Computed values

HfTi2MoSi4 (space group Pmmm) was studied in r²SCAN, where its average volume per atom equals 15.1 Å³/atom. Within PET-OMat-S (machine-learned potential), Sn$_{2}$CSi$_{5}$ (space group No. 35) is found to have an average volume per atom of 20.7 Å³/atom. AlO6Pr2Ti (space group R-3) (+1% uniaxial strain along [0001]) was studied in SevenNet-l3i5 (machine-learned potential), where its average volume per atom equals 11.7 Å³/atom. Ge$_{2}$ZrSiO$_{6}$ (space group No. 25) was studied in MACE-MPA-0 (machine-learned potential), where its average volume per atom equals 13.0 Å³/atom. As measured, Mo (Im-3m) has a volume of 15.59 Å³/atom (diffraction). Within MS2, Mo (molybdenum) is found to have an average volume per atom of 15.5 Å³/atom. Ge$_{2}$SiN$_{4}$ (space group No. 122) (under biaxial strain of -1.5% in the (100) plane) was studied in DFT-LDA, where its average volume per atom equals 10.2 Å³/atom. Within r²SCAN, Co2PdGe (space group Fm-3m) (remark: doubtful) is found to have an average volume per atom of 12.6 Å³/atom. TaNbCo4 (space group P-6m2) (no spin) was studied in GGA-PBEsol, where its average volume per atom equals 12.2 Å³/atom. Experiment gives SiC (R3m) a volume of 10.35 Å³/atom (diffraction). rock salt silicon carbide (space group No. 225) was studied in GGA-PBEsol, where its average volume per atom equals 8.3 Å³/atom. As measured, unstrained NaI (Fm-3m) has a volume of 33.90 Å³/atom (diffraction). Within TPSS, B1 sodium iodide (under biaxial strain of +1% in the (111) plane) is found to have an average volume per atom of 34.8 Å³/atom. Within PBE+D3(BJ), HfSSe (space group No. 187) (under 1 GPa pressure) is found to have an average volume per atom of 22.2 Å³/atom. Within GGA-PBE, zinc blende SnGe (under 4 GPa pressure) is found to have an average volume per atom of 28.0 Å³/atom. GaAlN$_{2}$ (space group No. 156) was studied in SevenNet-l3i5 (machine-learned potential), where its average volume per atom equals 11.2 Å³/atom. Within GGA-PBE, SrCaMoWO$_{8}$ (space group No. 82) (under biaxial strain of +3% in the (001) plane) is found to have an average volume per atom of 14.9 Å³/atom. Zr$_{3}$WGe$_{3}$Si$_{5}$ (space group No. 3) was studied in GGA-PBE, where its average volume per atom equals 16.4 Å³/atom. As measured, unstrained WO3 (P21/c) has a volume of 13.24 Å³/atom (diffraction). WO$_{3}$ (tungsten trioxide) (space group No. 221) (-2% uniaxial strain parallel to [001]) was studied in MACE-MPA-0 (machine-learned potential), where its average volume per atom equals 14.1 Å³/atom.